First-principles data

Calculations on Cs2ZnSnO4 (I-4) with r²SCAN+rVV10 yield a formation energy per atom of -1.74 eV per atom.

With DFT (PBE), we obtain for PtGeSe (No. 29) a formation energy per atom of -0.55 eV per atom.

Calculations on ThOF2 (thorium oxyfluoride) (No. 62) with r2SCAN meta-GGA yield a formation energy per atom of -4.30 eV per atom. When ThOF2 (phase not stated) is measured, the formation enthalpy is -398.8 kcal/mol.

Calculations on Sr2LuSbO6 (P21/c) with r2SCAN meta-GGA yield a formation energy per atom of -2.95 eV per atom.

With r2SCAN meta-GGA, we obtain for YCo2B2 (I4/mmm) a formation energy per atom of -0.53 eV per atom.

Calculations on LiAsO3 (R3c) with r²SCANh yield a formation energy per atom of -1.57 eV per atom.

With r²SCAN+U, we obtain for V3Fe2MnO12 (No. 9) a formation energy per atom of -2.06 eV per atom.

With r2SCAN meta-GGA, we obtain for FeBa3S5 (No. 140) a formation energy per atom of -1.76 eV per atom.

Calculations on TlBiCu2O4 (Imm2) with r2SCAN meta-GGA yield a formation energy per atom of -0.87 eV per atom.

Calculations on Ag2RbF5 (No. 65) with r2SCAN meta-GGA yield a formation energy per atom of -1.71 eV per atom.

Calculations on RuHoB2 (No. 62) with DFT (PBE) yield a formation energy per atom of -0.62 eV per atom.

Calculations on YSbF8 (No. 10) with DFT (PBE) yield a formation energy per atom of -2.96 eV per atom.

Calculations on CsSrF3 (cesium strontium fluoride) (No. 127) with r2SCAN meta-GGA yield a formation energy per atom of -3.67 eV per atom.

With r²SCAN+rVV10, we obtain for Mn3Ni5Be8 (I4/mmm) a formation energy per atom of -0.32 eV per atom.

With DFT (PBE), we obtain for Ag2Se (silver selenide) (No. 221) a formation energy per atom of 0.24 eV per atom. Measurements on Ag2Se (P212121) find a formation enthalpy of -9 kcal/mol (298 K).

With HSE06 hybrid DFT, we obtain for zircon-type cerium(IV) silicate a formation energy per atom of -3.18 eV per atom. In experiments on CeSiO4 (I41/amd), the formation enthalpy is -1972 kJ/mol, or -3.406 eV/atom (powder, 298 K, oxide melt solution calorimetry).

With DFT (PBE), we obtain for Mg2SiS4 (No. 82) a formation energy per atom of -1.06 eV per atom.

Calculations on Os4YB4 (No. 137) with r2SCAN meta-GGA yield a formation energy per atom of -0.32 eV per atom.

Calculations on LuB2C2 (Pbam) with r2SCAN meta-GGA yield a formation energy per atom of -0.51 eV per atom.

With r2SCAN meta-GGA, we obtain for Ni2MgP2 (No. 139) a formation energy per atom of -0.59 eV per atom.

With r²SCAN+U, we obtain for TiFeMn2O6 (No. 1) a formation energy per atom of -2.30 eV per atom.

With DFT (PBE), we obtain for Gd5H7S4 (No. 160) a formation energy per atom of -1.31 eV per atom.

Calculations on Ni4Al3Si (R3) with DFT (PBE) yield a formation energy per atom of -0.62 eV per atom.

Calculations on VFeMgO5 (No. 15) with r2SCAN meta-GGA yield a formation energy per atom of -2.38 eV per atom.

With r²SCAN+rVV10, we obtain for Tl3W2Cl9 (R3m) a formation energy per atom of -1.13 eV per atom.

Calculations on HfMgLi6O6 (No. 146) with r2SCAN meta-GGA yield a formation energy per atom of -2.52 eV per atom.

Calculations on Mg2TcH7 (C2/c) with r2SCAN meta-GGA yield a formation energy per atom of -0.28 eV per atom.

With r2SCAN meta-GGA, we obtain for Lu4Zr3O12 (R3) a formation energy per atom of -3.80 eV per atom.

With DFT (PBE), we obtain for IrLaS3 (No. 62) a formation energy per atom of -1.28 eV per atom.

With r2SCAN meta-GGA, we obtain for MnNiN2 (No. 166) a formation energy per atom of -0.17 eV per atom.

Calculations on As (arsenic) (No. 146) with r²SCAN+rVV10 yield a formation energy per atom of 0.11 eV per atom. Experimentally, As (yellow) has a formation enthalpy of 14.6 kJ/mol, or 0.151 eV/atom (relative to gray arsenic).

With r2SCAN meta-GGA, we obtain for BiCuSrF (No. 129) a formation energy per atom of -1.74 eV per atom.